When Nb$_9$WO$_{25}$ in C2, #5 is calculated with DFT-HSE06, the smallest principal electron effective mass is 0.44 m₀, the largest principal electron effective mass is 1.4 m₀, the electron effective mass for density of states calculations is 0.59 m₀, the N$_c$ at 300 K is 1.1e+19 per cm³, the effective mass (holes) is 13 m₀ and the effective mass of holes m$_h$ along the lowest-mass direction is 6.1 m₀.
When SnMoO$_4$ in I4$_1$md, #109 is calculated with DFT-HSE06, the smallest principal electron effective mass is 0.54 m₀, the largest principal electron effective mass is 1.8 m₀, the electron effective mass for density of states calculations is 0.48 m₀, the N$_c$ at 300 K is 8.4e+18 per cm³, the effective mass (holes) is 2.0 m₀ and the effective mass of holes m$_h$ along the lowest-mass direction is 1.6 m₀.
When Bi$_6$RuO$_{12}$ in P$\bar{1}$, #2 is calculated with DFT-HSE06, the smallest principal electron effective mass is 0.54 m₀, the largest principal electron effective mass is 6.5 m₀, the electron effective mass for density of states calculations is 1.2 m₀, the N$_c$ at 300 K is 3.1e+19 per cm³, the effective mass (holes) is 2.4 m₀ and the effective mass of holes m$_h$ along the lowest-mass direction is 1.3 m₀.
When ScInSe$_2$ in R3m, #160 is calculated with HSE06 + spin-orbit coupling, the smallest principal electron effective mass is 0.30 m₀, the largest principal electron effective mass is 0.43 m₀, the electron effective mass for density of states calculations is 1.2 m₀, the N$_c$ at 300 K is 3.3e+19 per cm³, the effective mass (holes) is 0.22 m₀ and the effective mass of holes m$_h$ along the lowest-mass direction is 0.11 m₀.
When Cu$_2$CdSnTe$_2$Se$_2$ in Fmm2, #42 is calculated with HSE06 + spin-orbit coupling, the smallest principal electron effective mass is 0.12 m₀, the largest principal electron effective mass is 0.13 m₀, the electron effective mass for density of states calculations is 0.11 m₀, the N$_c$ at 300 K is 9.5e+17 per cm³, the effective mass (holes) is 0.36 m₀ and the effective mass of holes m$_h$ along the lowest-mass direction is 0.18 m₀.
When Ag$_2$CdGeTe$_2$Se$_2$ in Fmm2, #42 is calculated with HSE06 + spin-orbit coupling, the smallest principal electron effective mass is 0.095 m₀, the largest principal electron effective mass is 0.10 m₀, the electron effective mass for density of states calculations is 0.084 m₀, the N$_c$ at 300 K is 6.1e+17 per cm³, the effective mass (holes) is 0.32 m₀ and the effective mass of holes m$_h$ along the lowest-mass direction is 0.14 m₀.
When Ca3Ru2O7 in Cmc21 is calculated with DFT-HSE06, the smallest principal electron effective mass is 1.6 m₀, the largest principal electron effective mass is 2.9 m₀, the electron effective mass for density of states calculations is 1.2 m₀, the N$_c$ at 300 K is 3.5e+19 per cm³, the effective mass (holes) is 3.4 m₀ and the effective mass of holes m$_h$ along the lowest-mass direction is 1.6 m₀.
We ran DFT-HSE06 on 2Ha-tantalum diselenide and found that its smallest principal electron effective mass is 0.70 m₀, its largest principal electron effective mass is 3.8 m₀, its electron effective mass for density of states calculations is 1.1 m₀, its N$_c$ at 300 K is 3e+19 per cm³, its effective mass (holes) is 1.5 m₀ and its effective mass of holes m$_h$ along the lowest-mass direction is 1.2 m₀.
We ran HSE06 + spin-orbit coupling on Cu2ZnSnTe2Se2 in C2 and found that its smallest principal electron effective mass is 0.11 m₀, its largest principal electron effective mass is 0.14 m₀, its electron effective mass for density of states calculations is 0.10 m₀, its N$_c$ at 300 K is 8.5e+17 per cm³, its effective mass (holes) is 0.49 m₀ and its effective mass of holes m$_h$ along the lowest-mass direction is 0.33 m₀.
We ran DFT-HSE06 on CoTi$_2$S$_4$ in C2/m, #12 and found that its smallest principal electron effective mass is 0.42 m₀, its largest principal electron effective mass is 12 m₀, its electron effective mass for density of states calculations is 2.1 m₀, its N$_c$ at 300 K is 7.6e+19 per cm³, its effective mass (holes) is 0.75 m₀ and its effective mass of holes m$_h$ along the lowest-mass direction is 0.40 m₀.
Experimentally, SrZn2Sb2 (P-3m1) has a hole mass of 0.56 m_e (powder, 300 K). When SrZn$_2$Sb$_2$ in P$\bar{3}$m1, #164 is calculated with HSE06 + spin-orbit coupling, the smallest principal electron effective mass is 0.085 m₀, the largest principal electron effective mass is 5.9 m₀, the electron effective mass for density of states calculations is 0.35 m₀, the N$_c$ at 300 K is 5.2e+18 per cm³, the effective mass (holes) is 0.24 m₀ and the effective mass of holes m$_h$ along the lowest-mass direction is 0.20 m₀.
We ran DFT-HSE06 on Bi$_3$TiO$_7$ in C222$_1$, #20 and found that its smallest principal electron effective mass is 0.22 m₀, its largest principal electron effective mass is 2.3 m₀, its electron effective mass for density of states calculations is 0.73 m₀, its N$_c$ at 300 K is 1.6e+19 per cm³, its effective mass (holes) is 0.58 m₀ and its effective mass of holes m$_h$ along the lowest-mass direction is 0.30 m₀.